Within PBE, InGaAlAs3 (P3m1) is found to have a volume of 25.5 A^3/atom.
Within Stillinger-Weber (force field), Zn5SeTe4 (R3m) is found to have a volume of 27.2 A^3/atom.
Within Stillinger-Weber (force field), ordered Cd0.5Hg0.5Se (P3m1, trigonal) (uniaxially strained by +1.5% along [1-100]) is found to have a volume of 28.1 A^3/atom.
TaV4Si3 (I4/mcm, tetragonal) was studied in rev-vdW-DF2, where its volume equals 13.7 A^3/atom.
MgLaScO4 (I4mm, tetragonal) (at 4 GPa) was studied in PBE, where its volume equals 12.4 A^3/atom.
Within PBEsol, ordered Si0.5Ge0.5 (Cc, monoclinic) (-2% equibiaxial strain in (010)) is found to have a volume of 20.8 A^3/atom.
Within r2SCAN+D3(BJ), ZrSnSe4 (P-3m1, trigonal) is found to have a volume of 25.9 A^3/atom.
wurtzite zinc oxide (P6_3mc, hexagonal) was studied in RPBE+D3, where its volume equals 12.5 A^3/atom. Experiment gives it a volume of 11.90 Å³/atom (293 K, diffraction).